{"compound": "rhombohedral Sb", "system": "(0001) biaxial strain, ε = +2.25%", "method": "r2SCAN", "remark": "doubtful", "density of states within about 0.2 eV of the Fermi level [states/eV per atom]": 0.054}
{"compound": "Y3Sc2In3N8", "space_group": "Pm", "system": "uniaxially strained by -1.5% along [010]", "method": "PBE", "energy relative to the unstrained cell [meV/atom]": 1.185, "uniaxial stress, positive in tension [GPa]": -1.580}
{"compound": "In2B5P7", "space_group": "R3m", "method": "PBE", "volume [Å³ per atom]": 15.5}
{"compound": "CdHgZnTe3", "space_group": "P3m1", "system": "-2.4% biaxial strain in the (0001) plane", "method": "PET-MAD-S 1.6 (machine-learned potential)", "volume [Å³ per atom]": 32.0}
{"compound": "CuAu-I-type Ga2AsSb", "method": "optB88-vdW", "remark": "without LO-TO splitting", "highest zone-center phonon [cm⁻¹]": 231}
{"compound": "In5Sn", "space_group": "C2/m", "method": "PBEsol", "density of states within about 0.2 eV of the Fermi level [states/eV per atom]": 0.467}
{"compound": "SiGe", "space_group": "Ama2", "system": "applied [001]–[010] shear of +1.5%", "method": "PBE0", "calculated band gap [eV]": 1.68, "measured": "Si0.5Ge0.5 (alloy, amorphous): optical gap = 1.43 eV (film, hydrogenated a-Si,Ge:H, about 50 at.% Ge, magnetron sputtered, Tauc plot)"}
{"compound": "HfZr3O8", "space_group": "P-4m2", "system": "(001) biaxial strain, ε = -0.75%", "method": "PBE", "electron effective mass [electron masses]": 0.92}
{"compound": "CuAl2SiO6", "space_group": "P-6m2", "system": "at a pressure of 3 GPa", "method": "PBE", "volume [Å³ per atom]": 10.3}
{"compound": "cubic perovskite PbHfO3", "system": "Pmmm prior to relaxation", "method": "PBE", "shear modulus (Hill average) [GPa]": 86.05, "Young's modulus (Hill average) [GPa]": 220.1, "elastic constant C11 [GPa]": 324.5, "elastic constant C12 [GPa]": 86.47, "elastic constant C44 [GPa]": 69.11}
{"compound": "Ga5P2As3", "space_group": "Imm2", "method": "PBEsol", "volume [Å³ per atom]": 21.6}
{"compound": "MnSeO4", "space_group": "Cmcm", "system": "spins alternating (001) planes", "method": "PBE+U", "magnetic moment [μB per atom]": 0.00}
{"compound": "α-Sc", "method": "PBE", "density of states within about 0.2 eV of the Fermi level [states/eV per atom]": 2.020, "mean Fermi velocity [10⁵ m/s]": 2.298}
{"compound": "LuIn2Al", "space_group": "P4/mmm", "system": "same cell size and shape as LuIn2Ga", "method": "PET-MAD-S 1.6 (machine-learned potential)", "shear modulus (Hill average) [GPa]": 35.70, "Young's modulus (Hill average) [GPa]": 90.16, "elastic constant C11 [GPa]": 108.3, "elastic constant C12 [GPa]": 47.55, "elastic constant C13 [GPa]": 39.60, "elastic constant C33 [GPa]": 100.6}
{"compound": "Ba2ZrTiO6", "space_group": "Fm-3m", "system": "uniaxially strained by -0.5% along [111]", "method": "r2SCAN", "energy relative to the unstrained cell [meV/atom]": 0.358, "uniaxial stress, positive in tension [GPa]": -1.364}
{"compound": "SnSb2S2Te2", "system": "nanosheet, in-plane ε_xx = ε_yy = +4%", "method": "PBE", "remark": "doubtful: the gap is so narrow that the bands may be inverted", "electron effective mass [electron masses]": 0.22}
{"compound": "LaYNb2O8", "space_group": "C2", "system": "applied [100]–[010] shear of +2.25%", "method": "PBE", "remark": "doubtful", "hole mass (harmonic mean over directions) [m_e]": 1.771}
{"compound": "TiHf2O6", "space_group": "C222", "system": "applied [100]–[010] shear of +2.4%", "method": "rev-vdW-DF2+U", "remark": "doubtful: it includes the strain energy of another functional's geometry", "energy relative to the unstrained cell [meV/atom]": 0.588}
{"compound": "Zn3MoN4", "space_group": "Pm", "method": "r2SCAN", "energy relative to the Pmn21 order [meV/atom]": 168.4}
{"compound": "HfSn3Se6S2", "system": "nanosheet", "method": "r2SCAN", "ionization energy [eV]": 6.49}
{"compound": "Ag2PdSn", "space_group": "Pm", "system": "uniaxially strained by -1% along [001]", "method": "PBE", "calculated band gap [eV]": 0.00}
{"compound": "CuZnO2", "space_group": "P3m1", "method": "PBE", "density of states within about 0.2 eV of the Fermi level [states/eV per atom]": 0.709, "mean Fermi velocity [10⁵ m/s]": 2.024}
{"compound": "HgZn2PSb", "space_group": "P4mm", "method": "PET-OMat-S (machine-learned potential)", "formation energy [eV per atom]": 0.11}
{"compound": "MoSeTe", "space_group": "Pm", "method": "HSE06@PBE", "calculated band gap [eV]": 1.14}
{"compound": "HfTi3O8", "space_group": "Pm", "method": "SCAN", "electron effective mass [electron masses]": 1.75}
{"compound": "InGaAl2O6", "space_group": "Cm", "system": "(010) biaxial strain, ε = -1.5%", "method": "MACE-MPA-0 (machine-learned potential)", "energy relative to the unstrained cell [meV/atom]": 5.003, "mean in-plane stress, positive in tension [GPa]": -4.874}
{"compound": "Fe2Ni", "space_group": "P-3m1", "method": "TPSS", "magnetic moment [μB per atom]": 1.97}
{"compound": "Bi2S3", "system": "nanosheet, in-plane ε_xx = ε_yy = +1%", "method": "PBEsol", "ionization energy [eV]": 6.42}
{"compound": "TiHfCN", "space_group": "R3m", "method": "WC", "remark": "doubtful: it includes the strain energy of another functional's geometry", "formation energy [eV per atom]": -1.46}
{"compound": "Ru", "space_group": "Im-3m", "method": "r2SCAN", "volume [Å³ per atom]": 14.0, "measured": "Ru (P63/mmc): volume = 13.55 Å³/atom (diffraction)"}
{"compound": "Ga3Al5As8", "space_group": "P3m1", "method": "r2SCAN", "lattice constant a [Å]": 4.001, "lattice constant c [Å]": 26.34, "density [g/cm³]": 4.289, "mean distance to the nearest neighbour [Å]": 2.454, "shortest distance from As to its first shell of neighbours [Å]": 2.451, "longest distance from As to its first shell of neighbours [Å]": 2.466}
{"compound": "Hf3Si3N8", "space_group": "R3", "method": "PET-OMat-S (machine-learned potential)", "bulk modulus [GPa]": 162}